## GeSn3S6Te2 (P3m1), +1.12% shear strain between [11-20] and [1-100]
rev-vdW-DF2 results
remark: doubtful: the average over energy may be far from the value at the Fermi level itself, and can even change the other way
density of states within about 0.4 eV of the Fermi level: 0.352 states/eV per atom

## CdZnSe2 (P3m1), -3.6% biaxial strain in the (0001) plane
GGA-PBEsol results
calculated smallest direct gap: 0.501 eV
lab value: unstrained CdZnSe2 (alloy, F-43m): band gap = 2.1 eV (experimental value quoted from Adachi's 2009 compilation)

## NbNiGe (Pnma)
r²SCAN results
lattice constant a: 6.295 Å
lattice constant b: 3.754 Å
lattice constant c: 7.170 Å
density: 8.790 g/cm³
mean distance to the nearest neighbour: 2.448 Å
shortest distance from Nb to its first shell of neighbours: 2.681 Å

## AlB2-type NbB2 (P6/mmm), +2.4% biaxial strain in the (10-10) plane
WC results
density of states within about 0.2 eV of the Fermi level: 0.378 states/eV per atom
mean Fermi velocity: 7.651 10⁵ m/s